Within r²SCAN+rVV10, the tetragonal Ga2SiTe(1 0 1) surface [I-42d, no. 122] is found to have a surface formation energy of 0.85 J/m2. Within r2SCAN, the orthorhombic LaRu2Al10(0 1 0) surface [Cmcm, no. 63] is found to have a workfunction of 4.31 eV. Within r2SCAN, tetragonal AgIn2AsS2 [I-4m2, no. 119] is found to have a λ (r2SCAN, 0.1 holes/atom) of 0.27, a r2SCAN logarithmically averaged phonon energy ħω_log at a doping of 0.1 holes per atom of 8.5 meV, a superconducting critical temperature T_c at a hole doping of 0.1 per atom (anisotropic theory, r2SCAN) of 0.0 K and a superconducting T_c at 0.1 holes/atom (r2SCAN) of 0.0 K. Experimentally, Pb2MoO5 (C2/m) has a volume of 17.19 Å³/atom (293 K, diffraction). Pb2MoO5 [C2/m] was studied in r2SCAN, where its cell volume per atom equals 17.5 Å³ per atom. Within r2SCAN, the monoclinic BaRhCd(1 0 0) surface [C2/m, no. 12] is found to have a workfunction of 2.54 eV. tetragonal Hf3GeO8 [I-42m, no. 121] was studied in HSE06, on the structure from r²SCAN, where its high-frequency dielectric constant (HSE06) equals 4.27. tetragonal Cu2BeGeSe4 [I-4, no. 82] (temperature: 600, bands: hse06, carriers: electrons, doping: 19) was studied in strained cells' stresses (r²SCAN), where its AMSET input longitudinal modulus equals 121 GPa. Within isotropic Eliashberg theory in r²SCAN, tetragonal YCoGa3Ge [I4mm, no. 107] is found to have an isotropic Eliashberg T_c of 0.0 K. Within r²SCANh, monoclinic LiZnBO3 [Cc, no. 9] is found to have a computed direct gap E_g^dir of 5.70 eV, a ρ of 3.73 g/cc and an energy relative to competing phases of 12 meV per atom. Within r2SCAN, hexagonal ScAl2B6 [P6/mmm, no. 191] is found to have a formation energy from the elements of -0.34 eV per atom. Within r2SCAN, hexagonal ScRuGe [P-62m, no. 189] is found to have a hyperbolic bandwidth of 0.26 eV, a chroma C* of 5, a L* of 75, a colour coordinate a* of 5, a b* of -1 and a smallest principal plasma frequency ħω_p of 0.66 eV. The (20-21) surface of CaMg2As2 [P-3m1] was studied in r²SCAN+rVV10, where its surface formation energy equals 0.92 J/m2. Within G0W0@r²SCAN, with the vacuum from r²SCAN, the (010) surface of orthorhombic NaTaO3 [Pnma] (against: water) is found to have a quasiparticle ionisation energy (IE) from G_0W_0 of 7.01 eV and an EA (G0W0) of 2.39 eV. Within r²SCANh, LuInO3 [P63cm] is found to have a computed energy band gap of 3.16 eV. Within r2SCAN, the tetragonal CdZnGe2P4(1 0 3) surface [I-4, no. 82] (remark: may be polar) is found to have a surface formation energy of 0.85 J/m2. cubic CoPbSi [F-43m, no. 216] was studied in r2SCAN, where its magnetization M equals 0.00 μB/atom.